Calculated properties

SevenNet-l3i5 (machine-learned potential) gives zirconia (No. 137) a V/N of 11.7 A^3/atom. Experiment gives it a volume of 11.13 Å³/atom (diffraction).

optB88-vdW gives zinc-blende mercury sulfide (using the CdS cell parameters) a compression modulus of 63 GPa. In experiments on unstrained HgS (phase not stated), the bulk modulus is 68.6 GPa.

PET-OMat-S (machine-learned potential) predicts that LiCd3 (Pm-3m) has a G_VRH of 6.80 GPa, a Young's modulus E in the Hill approximation of 19.18 GPa, a stiffness matrix element C11 of 36.70 GPa, a stiffness matrix element C12 of 35.02 GPa, a stiffness matrix element C44 of 18.83 GPa and a Hill-averaged Poisson ratio of 0.410.

vdW-DF-C09 predicts that L10 PtPd has a lowest zone-centre optic mode frequency (negative when imaginary) of 142.9 1/cm.

DFT-PBE gives maldonite (Au2Bi) (at a pressure of 1.5 GPa) a lowest zone-centre optic mode frequency (negative when imaginary) of 15.52 1/cm.

DFT-PBE gives the tin lead silicide Sn2PbSi (No. 160) (using the Sn2GeSi cell parameters) an average nearest-neighbor distance ⟨dNN⟩ of 2.613 Å and a ⟨d⟩ from the Pb site to its 4 NNs of 2.698 Å.

DFT-PBEsol gives the silver copper indium selenide AgCuIn2Se4 (No. 82) a calculated density of 5.798 g/cm3, an average nearest-neighbor distance ⟨dNN⟩ of 2.478 Å, a cell parameter a of 5.892 Å, a c of 11.83 Å and a ⟨d⟩ from the In site to its 4 NNs of 2.618 Å.

DFT (r2SCAN) predicts that the rubidium niobium oxide Rb3NbO8 (No. 121) (using the K3NbO8 cell parameters) has an electron effective mass of 2.39 mₑ.

DFT-PBEsol gives Pt2Ru2GeSi (R3m) a density of states within about 0.4 eV of the Fermi energy of 0.746 states/eV per atom.

PBE0 gives magnesium tin nitride (No. 156) a calculated lowest direct band-gap energy E_dir of 1.335 eV. When MgSnN2 (alloy, Fm-3m) is measured, the band gap is 2.3 eV.

DFT-PBE gives beta-quartz silica a V/N of 14.0 A^3/atom. Experimentally, SiO2 (P6422) has a volume of 13.23 Å³/atom (diffraction).

DFT-PBE predicts that omega-zirconium (No. 191) has a V/N of 23.1 A^3/atom. As measured, Zr (Im-3m) has a volume of 23.72 Å³/atom (diffraction).

DFT-PBEsol predicts that the strontium calcium ruthenium oxide SrCaRu2O6 (No. 44) has a density of states within about 0.2 eV of the Fermi energy of 0.556 states/eV per atom, a spin polarization around the Fermi energy of -22.90 % and a largest single-site spin moment (m_max) of 1.216 μB.

PBE+D3(BJ) predicts that WSTe (R3m) (+1.5% shear strain between [0001] and [1-100]) has an energy relative to the unstrained structure of 0.444 meV per atom and a shear stress component of 0.478 GPa.

DFT-PBE predicts that the lanthanum gold antimonide La2Au3Sb (No. 25) (-0.5% (001) biaxial strain) has a cell parameter a of 3.969 Å, a lattice parameter b of 4.611 Å, a c of 8.479 Å, a calculated density of 10.60 g/cm3, an average nearest-neighbor distance ⟨dNN⟩ of 2.928 Å and a d_min(Sb–first shell) of 2.740 Å.

DFT-PBEsol predicts that Cd5ZnP2BiAs (Amm2) has a cell parameter a of 6.714 Å, a lattice parameter b of 8.594 Å, a c of 8.470 Å, a calculated density of 6.614 g/cm3, an average nearest-neighbor distance ⟨dNN⟩ of 2.517 Å and a d_min(Cd–first shell) of 2.545 Å.

PET-OMAD-S (machine-learned potential) gives the Sc-Cu-Al compound ScCu6Al6 (No. 71) a compression modulus of 112 GPa.

PET-OMat-S (machine-learned potential) predicts that the Ti-Zn compound Ti3Zn (No. 25) has a V/N of 16.5 A^3/atom.

PW91 gives w-boron nitride (remark: without LO-TO splitting) a highest-frequency Γ mode without LO–TO splitting of 1114 1/cm. Experimentally, BN (hexagonal, P63/mmc) has a highest zone-centre phonon of 1370 cm⁻¹ (Lorentz oscillator parameters from literature infrared data).

DFT (LDA) predicts that MnP-type nickel monosilicide (-2% (001) biaxial strain) has a density of states within about 0.2 eV of the Fermi energy of 0.275 states/eV per atom and a ⟨σ∥⟩ (tension positive) of -7.315 GPa.

LAK gives Hf2ZrC2N (No. 164) a calculated bandgap energy of 0.00 eV.

DFT-PBE predicts that the zirconium hafnium oxide ZrHf3O8 (No. 25) has an E_form of -3.42 eV/atom.

DFT-PBEsol gives silicon carbide (No. 58) (remark: without LO-TO splitting) a highest-frequency Γ mode without LO–TO splitting of 946 1/cm. Experimentally, SiC (3-layer polytype, F-43m) has a highest zone-centre phonon of 795 cm⁻¹ (Raman).

PET-OMAD-S (machine-learned potential) predicts that ZnGaS2Cl (No. 10) (at a pressure of 3 GPa) has a V/N of 18.6 A^3/atom.